Pb2MoO5 [C2/m], +2% uniaxial strain along [100] by DFT (PBEsol) -> lattice constant a 14.41 Å, b lattice parameter 5.735 Å, unit-cell edge length c 7.309 Å, mass density 7.093 g/cc, mean distance to the closest neighbouring atom 1.970 Å, minimum distance from O to its nearest neighbors 1.765 Å; vs expt.: Pb2MoO5 (C2/m): a = 14.217, b = 5.787, c = 7.329 Å (powder X-ray diffraction, on the paper's own axes); unstrained Pb2MoO5 (C2/m): density = 7.1 g/cm³ (single crystal)
LaBiAl2O6 [R32] by DFT-LDA -> directionally averaged hole effective mass (harmonic mean) 1.832 m0
InSbSe2Te [R3m, rhombohedral], +1% (0001) biaxial strain by PBE+D3(BJ) -> lowest optical phonon frequency at Γ (imaginary shown as negative) 45.07 1/cm
GaAl2N3 [Cm, monoclinic], ordered, space group Cm, 50% unlike pairs by DFT (PBE) -> mass density 4.168 g/cc, mean distance to the closest neighbouring atom 1.911 Å, lattice constant a 11.57 Å, b lattice parameter 3.158 Å, unit-cell edge length c 7.475 Å, cell angle beta (conventional cell) 104.9 deg
WSSe, sheet, +0.5% biaxial strain in its plane by DFT (PBEsol) -> calculated lowest direct band-gap energy E_dir 1.667 eV
ordered Al0.5Ga0.5As [Cm, monoclinic] by PBEsol+D3 -> volume 23 Å^3/atom
L12 Ag3In by PET-OMat-S (machine-learned potential) -> B0 76 GPa
YAlGe [I41md] by DFT (PBE) -> calculated band gap 0.0 eV
ordered KTa0.5Nb0.5O3 [Fm-3m, cubic], external pressure of 2.5 GPa by HSE06@PBE -> calculated band gap 3.7 eV; vs expt.: KTa0.5Nb0.5O3 (alloy) at ambient pressure: band gap = 3.6 eV
CdZn3O4 [Pm] by CHGNet 0.3.0 (machine-learned potential) -> volume 13 Å^3/atom
ordered Sn1.25Si0.75C [Pm, monoclinic] by DFT-LDA -> DOS within ~0.4 eV of EF 0.116 states/eV per atom
HfSnTe2Se2 [C2, monoclinic], +1.5% strain along [100], no Poisson relaxation by HSE06 hybrid DFT -> calculated lowest direct band-gap energy E_dir 1.019 eV
ordered Ge0.875Sn0.125 [P3m1, trigonal], -3% (0001) biaxial strain by DFT (PBE) -> lattice constant a 4.030 Å, unit-cell edge length c 13.79 Å, mass density 5.369 g/cc, mean distance to the closest neighbouring atom 2.486 Å, minimum distance from Sn to its nearest neighbors 2.573 Å, longest center-to-vertex distance in the Sn coordination polyhedron 2.684 Å
half-Heusler YNiBi [F-43m] by CHGNet 0.3.0+D3(BJ) (machine-learned potential) -> volume 22 Å^3/atom
ordered Hf0.125Zr0.875N [I4/mmm, tetragonal], uniaxially strained by +1% along [100] by PET-OMat-S (machine-learned potential) -> strain energy 1.604 meV atom⁻¹, stress along the uniaxial loading direction (positive for tension) 4.149 GPa
Cr4AlC3 [P63/mmc, hexagonal] by DFT (PBE) -> volume 10 Å^3/atom